Simulation summary

We ran r2SCAN meta-GGA on Co2GaAl (Fm-3m) and found that its maximum magnetic moment on an individual atom is 0.69 μ_B, its μ0M is 0.00 T, its magnitude of the spin polarisation P at the Fermi energy is 0.0 % and its energy change from FM to the most stable non-FM ordering is -31.9 meV per magnetic atom.
We ran our DFT code (r2SCAN) on GaAs with a GaSb content of 6% and beryllium doping of 10^19.28 cm⁻³, for a growth temperature of 590 °C and an anion share of 0.7 and found that its log10 hole carrier concentration (cm-3) is 19.28, its log10 of the compensating charge density in cm⁻³ is 12.84 and its dopant chemical potential relative to saturation is -0.410 eV.
When GaP (gallium phosphide) is calculated with HSE06 hybrid DFT, the computed band gap Eg is 2.26 eV. When it is measured, the band gap is 2.26 eV (300 K).
We ran HSE (33% exact exchange) defect energies in mass action on SnS with 10^20.2 sodium dopant atoms per cubic centimetre, synthesized at 700 °C with the anion share set to 1 and found that its log10 hole carrier concentration (cm-3) is 20.21, its log10 concentration at the solubility limit (at./cm³) is 20.22 and its dopant chemical potential relative to saturation is -0.00985 eV.
We ran r2SCAN+rVV10 on rhombohedral NaCaYCl₆ (#146) and found that its ρ_calc is 2.44 g/cm³, its formation energy with respect to competing phases is 29 meV atom⁻¹ and its E_coh is 4.32 eV/atom.
We ran r2SCAN meta-GGA on tetragonal ZnGa₈As₉ (#119) and found that its ρ_calc is 5.28 g/cm³, its formation energy with respect to competing phases is 20 meV atom⁻¹, its E_coh is 3.19 eV/atom and its electronic density of states at the Fermi level N(EF) is 0.20 per eV per atom.
When the orthorhombic BaNiSi (101) surface (#62) (no spin) is calculated with r2SCAN meta-GGA, the work function is 1.83 eV.
When the 4H polytype of SiC containing 10^19.1 B dopant atoms/cm³ after growth at 1400 °C in a 10^−1 bar hydrogen ambient with anion share 0.9 is calculated with our DFT code (r2SCAN) (remark: hydrogen from H2 or its compound with the anion, whichever gives it the lower chemical potential), the log10 hole carrier concentration (cm-3) is 18.29, the acceptor binding energy is 0.165 eV and the dopant chemical potential relative to saturation is 0.407 eV.
We ran r2SCAN+rVV10 on CsCl-type HfRh and found that its atomic volume is 17.0 Å³ per atom. Experimentally, it has a volume of 16.80 Å³/atom (diffraction).
When triclinic AlVMoO₇ (#2) is calculated with r2SCAN meta-GGA, the atomic volume is 13.3 Å³ per atom. Experiment gives AlVMoO7 (Pnma) a volume of 13.97 Å³/atom (293 K, diffraction).
When GaAs, doped with 10^20.52 cm⁻³ Mg and 10^17.3 cm⁻³ S, grown at 1000 °C with anion share 0.6 is calculated with VASP (PBEsol), the log10 hole carrier concentration (cm-3) is 20.45, the log10 of the compensating charge density in cm⁻³ is 19.21, the log10 concentration at the solubility limit (at./cm³) is 19.99 and the dopant chemical potential relative to saturation is 0.278 eV.
When the (100) surface of CeRu3C (Pm-3m) is calculated with r2SCAN meta-GGA, the surface energy is 2.15 J/m^2.
We ran r2SCAN meta-GGA on orthorhombic CsYMgSe₃ (#63) and found that its ρ_calc is 4.20 g/cm³, its formation energy with respect to competing phases is -2 meV atom⁻¹ and its E_coh is 4.20 eV/atom.
When diamond (111) with mixed Cl/F/H termination (1/3 ML each) under +1% strain is calculated with our DFT code (r2SCAN), the ionisation potential is 6.23 eV and the electron affinity χ is 1.92 eV.
When tetragonal SnS₂ (tin disulfide) (#137) is calculated with HSE06+D3, the E_form is -0.41 eV/atom. Measurements on SnS2 (P-3m1) find a formation enthalpy of -40 kcal/mol, or -0.578 eV/atom (298 K).
When the monoclinic Rh₃Te₄ (201̄) surface (#12) is calculated with RPBE, the energy of adsorption of CH₃ (GGA-RPBE) is 1.29 eV, the DFT (RPBE) adsorption energy for C* is 3.82 eV and the RPBE-calculated ΔE_ads(C) − ΔE_ads(CH₃) is 2.53 eV.
We ran our DFT code (LDA) on hydrogen at 500 °C in tungsten with 25 vacancies per million lattice sites and found that its hopping barrier is 0.152 eV, its Eb of the trap is 1.24 eV, its log10 KS,eff (KS,eff in mol m⁻³ Pa^−½) is -0.848 and its common logarithm of the permeability in mol/(m s √Pa) is -12.85.
We ran r2SCAN+rVV10 on the trigonal MgGeTe₂ (011̄1) surface (#164) and found that its E_vac − E_VBM is 4.69 eV.
When Gd3Co2P5 (I4/mmm) is calculated with r2SCAN meta-GGA (remark: the magnetic order is undecided), the net magnetization is 0.55 μB/atom.
When orthorhombic Sr₂Pt₂Al (#71) is calculated with DFT (PBE), the atomic volume is 24.3 Å³ per atom.
We ran our DFT code (PBEsol) on Si: silicon with 2 Si removed, in charge state −1, structure 7d6bc2 and found that its energy relative to the starting structure is -0.84 eV.
When Ni3S4 (P-3m1) is calculated with DFT (PBE), the E_form is -0.25 eV/atom. Measurements on Ni3S4 (Fd-3m) find a formation enthalpy of -301.2 kJ/mol (298 K).
When cubic LaThMg₄ (#216) is calculated with r2SCAN meta-GGA, the computed band gap Eg is 0.00 eV.
When monoclinic KPtBr₃ (#14) is calculated with HSE06 hybrid DFT, the computed band gap Eg is 2.78 eV.